[PET-OMAD-S (machine-learned potential)] Ta1 Zr1 [P4/nmm, no. 129]: cell volume per atom = 19.8 A^3/atom
[DFT-PBEsol] half-Heusler MgCuSb [F-43m]: formation energy = -0.29 eV/atom
[DFT-r2SCAN] Ca1 Cd1 O6 Sn2 [Imm2, no. 44]: minimum optical phonon frequency ω_min at the Γ point (imaginary modes negative) = 61.63 cm^-1, mean clamped-ion dielectric constant = 4.235, orientationally averaged refractive index in the long-wavelength limit = 2.058
[DFT-r2SCAN] MgBeGe2P4 [I-4], -1% biaxial strain in the (110) plane: minimum optical phonon frequency ω_min at the Γ point (imaginary modes negative) = 122.2 cm^-1
[DFT-PBEsol] Ac1 Cs1 Se1 Te1 [R3m, no. 160]: modulus of rigidity (Hill average) = 14.15 GPa, E_Hill = 36.28 GPa, c11 = 47.66 GPa, c12 = 19.76 GPa, c13 = 16.94 GPa
[DFT-PBEsol] Cs1 K1 Nb2 O6 [R3m, no. 160] (remark: doubtful: the cell is unstable against strain in DFT): c11 = 187.7 GPa, c12 = 64.83 GPa, c13 = 33.41 GPa, c33 = 192.2 GPa, c44 = 19.42 GPa
[PET-OMat-S (machine-learned potential)] magnesium germanium nitride [I-42d, no. 122]: bulk modulus B = 143 GPa
[MACE-MPA-0 (machine-learned potential)] NiTe [R3m]: minimum optical phonon frequency ω_min at the Γ point (imaginary modes negative) = 84.58 cm^-1
[GLLB-SC] Br2 Pb2 Se1 [R-3m, no. 166]: hole effective mass (harmonic mean over directions) = 0.573 m_0
[SCAN+rVV10] YInO3 [Pna21]: hole effective mass (harmonic mean over directions) = 1.405 m_0
[HSE12s] lithium oxide [P4_2/mnm, no. 136], +1.5% uniaxial strain along [100], other dimensions held: calculated band gap = 5.39 eV; vs experiment: unstrained Li2O (Fm-3m): band gap = 8.0 eV
[DFT-HSE06] Cd2 Mg4 S5 Se1 [R3m, no. 160]: calculated density = 3.211 g cm⁻³, average nearest-neighbour interatomic distance = 2.474 angstrom, unit cell dimension a = 4.101 angstrom, unit-cell parameter c = 59.80 angstrom, average Mg-site bond length (4 nearest neighbors) = 2.484 angstrom
[SevenNet-l3i5 (machine-learned potential)] Al2 In2 P3 Sb1 [Cm, no. 8], on the lattice of In2Al2As3Sb: minimum optical phonon frequency ω_min at the Γ point (imaginary modes negative) = 67.01 cm^-1
[DFT-PBEsol] Cu1 Ge2 La1 Ni1 [I-4m2, no. 119], on the lattice of LaCuAuGe2: calculated band gap = 0.00 eV
[DFT-r2SCAN] NaHS [I4/m]: cell volume per atom = 17.4 A^3/atom
[HSE06+BSE] LiCa2AgBr6 [R3], on the lattice of LiCa2AgCl6: binding energy of the first direct exciton = 0.759 eV, refractive index at 589 nm including excitonic effects = 2.112